Computed values

We ran DFT (PBEsol) on Sr2Cu2Tl (R-3m) and found that its V/N is 28 A^3/atom.
We ran r2SCAN meta-GGA on Ti2NbSb (P42/mmc) and found that its V/N is 18 A^3/atom.
We ran r2SCAN meta-GGA on La3NiN (Cmcm) and found that its V/N is 24 A^3/atom.
We ran r2SCAN+rVV10 on 3R-AgFeO2 and found that its V/N is 12 A^3/atom. When AgFeO2 (R-3m) is measured, the volume is 12.39 Å³/atom (diffraction).
We ran r2SCAN+rVV10 on Sr2FeH5F (I4mm) and found that its V/N is 11 A^3/atom.
We ran r2SCAN+U on SrNiO2 (Cmcm) and found that its V/N is 14 A^3/atom. As measured, it has a volume of 14.34 Å³/atom (diffraction).
We ran r2SCAN meta-GGA on NbAu2 (P6/mmm) and found that its V/N is 17 A^3/atom.
When Sr(SCN)2 (Pnnm) is calculated with DFT (PBEsol), the V/N is 20 A^3/atom. Experiment gives Sr(SCN)2 (C2/c) a volume of 19.12 Å³/atom (diffraction).
We ran HSE06 hybrid DFT on MgInPS (Pmn21) and found that its V/N is 24 A^3/atom.
When MgSnSb2 (P-4m2) is calculated with r2SCAN+rVV10, the V/N is 34 A^3/atom.
When Re3BeAlSi4 (P1) is calculated with r2SCAN meta-GGA, the V/N is 13 A^3/atom.
When KNa(NO2)2 (C2/m) is calculated with r2SCAN meta-GGA, the V/N is 15 A^3/atom.
When hexagonal LiZnSb (P63mc) is calculated with r2SCAN+rVV10, the V/N is 20 A^3/atom.
When Pd5InP (P4/mmm) is calculated with DFT (PBEsol), the V/N is 15 A^3/atom.
We ran r2SCAN+U on ScTiO3 (Pnma) and found that its V/N is 11 A^3/atom.
We ran r2SCAN+rVV10 on LaTe (P63/mmc) and found that its V/N is 34 A^3/atom. When LaTe (Fm-3m) is measured, the volume is 33.22 Å³/atom (diffraction).
When LaLuSe3 (Pnma) is calculated with r2SCAN meta-GGA, the V/N is 28 A^3/atom.
We ran HSE06 hybrid DFT on antifluorite Li2Te (Fm-3m) and found that its V/N is 23 A^3/atom. Experiment gives it a volume of 22.93 Å³/atom (diffraction).
We ran HSE06+D3 on HgF (I4/mmm) and found that its V/N is 18 A^3/atom. In experiments on HgF (I4/mmm), the volume is 18.25 Å³/atom (diffraction).
We ran r2SCAN meta-GGA on Li2RuO3 (C2/m) and found that its V/N is 9 A^3/atom.
When NaLiNb2N4 (R-3m) is calculated with r2SCAN meta-GGA, the V/N is 11 A^3/atom.
We ran HSE06 hybrid DFT on Ba2ThMn2As4 (C2/m) and found that its V/N is 28 A^3/atom.
When Sr2CdUO6 (P21/c) is calculated with r2SCAN meta-GGA, the V/N is 15 A^3/atom.
We ran r2SCAN meta-GGA on Rb2Ba2CeO5 (C2) and found that its V/N is 20 A^3/atom.